{"formula": "TaW3SSe7", "sg": "Cm", "xc": "DFT (LDA)", "remark": "doubtful: the cell's symmetry or starting geometry may have kept it from a lower structure", "N(E) within ~0.4 eV of EF [states/eV per atom]": 0.278}
{"formula": "CaMg5Ga2", "sg": "C2/m", "xc": "DFT-PBEsol", "N(E) within ~0.4 eV of EF [states/eV per atom]": 0.388}
{"formula": "Ti2MoGa2", "sg": "P4/mbm", "case": "Zn substituting for Ga, 1 in 12", "xc": "DFT-r2SCAN", "N(E) within ~0.4 eV of EF [states/eV per atom]": 0.710}
{"formula": "YSc3Sb4", "sg": "Cmmm", "xc": "DFT-r2SCAN", "N(E) within ~0.4 eV of EF [states/eV per atom]": 0.153}
{"formula": "Ba8Pt3S", "sg": "R-3m", "xc": "optB88-vdW", "N(E) within ~0.4 eV of EF [states/eV per atom]": 0.687}
{"formula": "Ag3In", "sg": "C2/m", "case": "Zn substituting for In, 1 in 8", "xc": "DFT-r2SCAN", "N(E) within ~0.4 eV of EF [states/eV per atom]": 0.297}
{"formula": "LaAu10Ag2", "sg": "P-1", "xc": "DFT-PBEsol", "N(E) within ~0.4 eV of EF [states/eV per atom]": 0.299}
{"formula": "CuCr2O4", "sg": "Fd-3m", "xc": "r²SCAN+rVV10", "N(E) within ~0.4 eV of EF [states/eV per atom]": 0.474, "degree of spin polarisation around EF [%]": 99.77, "largest single-site spin moment (m_max) [μB]": 2.458, "measured": "CuCr2O4 (Fddd): ordered moment = 2.61 μB (for Cr, 2 K, neutron powder diffraction)"}